Simulation summary

Calculations on the rock-salt lead selenide (001) surface (12.4 Å film) with r²SCAN yield a mean distance to the nearest neighbour of 2.859 Å, a distance between the film's outermost nuclei of 9.126 Å and a shortest distance between two atoms of 2.849 Å. With revPBE+D3(BJ), we obtain for an isolated sheet of alpha-magnesium chloride [R-3m] (1 layer) (remark: doubtful: it includes the strain energy of another functional's geometry) a formation energy of -2.0 eV/atom. Calculations on an isolated sheet of CuSnO₂ (copper tin oxide) [P4mm] (2 layers) with optB86b-vdW (remark: doubtful: the k-mesh, or the interpolation on it, may be too coarse) yield a density of states within about 0.2 eV of the Fermi level of 0.337 states/eV per atom. Calculations on the (11-20) surface of Ir2Pd2GeSi [P3m1] (8.2 Å film) with GGA-PBE yield a surface energy of 1.4 J/m2. With GGA-PBEsol, we obtain for Co₃NiAl₄ intermetallic [Im-3m] a density of 6.256 g/cm³, a mean distance to the nearest neighbour of 2.455 Å, a lattice constant a of 5.670 Å, a mean distance from Co to its 8 nearest neighbours of 2.455 Å and a mean distance from Ni to its 8 nearest neighbours of 2.455 Å. Calculations on an isolated sheet of MoSeTe [P-3m1] (2 layers) with vdW-DF-cx yield an ionization energy of 4.2 eV. With SevenNet-l3i5+D3(BJ) (machine-learned potential), we obtain for the (110) face of Cs₂NaScF₆ (cesium sodium scandium fluoride) [Fm-3m] (12.1 Å film) a surface energy of 0.5 J/m2. With GGA-PBEsol, we obtain for A-type cerium(III) oxide a volume of 15 Å³/atom. As measured, Ce2O3 (P321) has a volume of 15.80 Å³/atom (diffraction). Calculations on an isolated sheet of SnTiS₂Se₂ [Cm] (1 layer) with DFT-LDA yield a calculated band gap of 0.0 eV. Calculations on Hf substituting for Ta in TaCuS2 [P63mc] (1 in 8) with GGA-PBE yield a lattice constant a of 3.407 Å, a lattice constant c of 13.24 Å, a mean distance from the doped site to its 6 nearest neighbours of 2.540 Å and a change in volume per atom of 1.083 %. Calculations on neutral H at an interstitial site in ordered GaAs₀.₇₅P₀.₂₅ [P-43m] (32-atom cell) with PW91 (remark: doubtful) yield a net spin moment of the cell of 0.182 μB and a largest spin moment on one atom of 0.026 μB. With rev-vdW-DF2, we obtain for a neutral vacancy on the Te sublattice (next to 3 Mo) in ordered W₀.₅Mo₀.₅Te₂ [P-6m2] (24-atom cell) a mean outward shift of the defect site's first shell of neighbours of -0.082 Å and a largest shift of a host atom of 0.101 Å. With GGA-PBE, we obtain for the (100) surface of ZnAs [Pbca] (8.6 Å film) a surface energy of 0.4 J/m2. Calculations on C at the N position (next to 1 Ti and 5 Zr) in ordered Zr₀.₄Ti₀.₆N [I4/mmm] (10% C) with DFT-LDA yield a density of states within about 0.4 eV of the Fermi level of 0.405 states/eV per atom. Calculations on a neutral O vacancy (site 1 of 2) in BaSrHf2O6 [Cmmm] (30-atom cell) with GGA-PBE yield a calculated widest gap near the Fermi level of 2.631 eV and a calculated gap between filled and empty levels of 0.757 eV. Calculations on the (10-10) surface of NiZnSn2 [P-3m1] (10.8 Å film) with GGA-PBEsol yield a work function of 4.4 eV. With GGA-PBE, we obtain for Ga substituting for Zn in B2 MnZn [Pm-3m] (1 in 16) a density of states within about 0.4 eV of the Fermi level of 0.648 states/eV per atom, a net spin moment of the cell of 0.000 μB and a largest spin moment on one atom of 3.321 μB. Calculations on Ta substituting for W in IrWO5 [Amm2] (1 in 4) with GGA-PBE yield a lattice constant a of 3.790 Å, a lattice constant b of 3.949 Å, a lattice constant c of 12.53 Å, a mean distance from the doped site to its 6 nearest neighbours of 1.992 Å and a change in volume per atom of 0.679 %. Calculations on ordered Sc₀.₅Al₀.₅N [P3m1] with GGA-PBEsol yield a calculated band gap of 3.3 eV. Calculations on a neutral vacancy on the O sublattice (next to 1 Ge and 2 Si) in ordered Ge₀.₅Si₀.₅O₂ [Cmmm] (under -1.5% of biaxial strain in the (001) plane ({001} on the underlying tetragonal axes), 24-atom cell) with GGA-PBEsol yield a mean outward shift of the defect site's first shell of neighbours of -0.166 Å and a largest shift of a host atom of 0.679 Å. With TPSS, we obtain for Al4N3As [Amm2] a density of states within about 0.4 eV of the Fermi level of 0.102 states/eV per atom. Calculations on an isolated sheet of GaInSSe [P6₃mc] (1 layer) with DFT-LDA yield a formation energy of -0.5 eV/atom. Calculations on tetragonal thallium indium diselenide with PW91 (remark: doubtful: it includes the strain energy of another functional's geometry) yield a formation energy of -0.5 eV/atom. With GGA-PBE, we obtain for Ti at the vanadium position in VAl₃O₆ (vanadium aluminum oxide) [R3] (1 in 4) a lattice constant a of 4.898 Å, a lattice constant c of 13.34 Å, a mean distance from the doped site to its 6 nearest neighbours of 2.004 Å and a change in volume per atom of 0.372 %. Calculations on ordered Ge₀.₆₂₅Si₀.₃₇₅ [P3m1] with RPBE yield a calculated widest gap near the Fermi level of 0.309 eV and a calculated gap between filled and empty levels of 0.309 eV. With GGA-PBE, we obtain for the B1 rubidium fluoride (001) surface (17.2 Å film) an ionization energy of 5.7 eV. Calculations on the (100) face of Pd₂InSb (palladium indium antimonide) [Pmma] (5.3 Å film) with GGA-PBE yield a surface energy of 0.5 J/m2. With WC, we obtain for the AlBNP (11-20) surface [P3m1] (9.5 Å film) (remark: doubtful: it includes the strain energy of another functional's geometry) a surface energy of 1.4 J/m2. Calculations on a neutral P vacancy (site 2 of 5) in a sheet of Ge5SiAsP5 (36-atom cell, from the pure elements) with GGA-PBE (remark: doubtful) yield a formation energy of 2.5 eV. Calculations on Bi substituting for Se (site 1 of 4) in HfZrSe4 [P-3m1] (1 in 24) with rev-vdW-DF2 (remark: doubtful: the moment doesn't fit the electron count, so bands are partly filled on this k-mesh) yield a net spin moment of the cell of 0.803 μB and a largest spin moment on one atom of 0.168 μB. With GGA-PBE, we obtain for the (11-20) face of ZnSiN₂ (zinc silicon nitride) [R3m] (7.6 Å film) a surface energy of 1.0 J/m2. Calculations on an isolated sheet of 2H-tantalum disulfide (1 layer) with r2SCAN+rVV10 (remark: doubtful: it includes the strain energy of another functional's geometry) yield a formation energy of -1.2 eV/atom.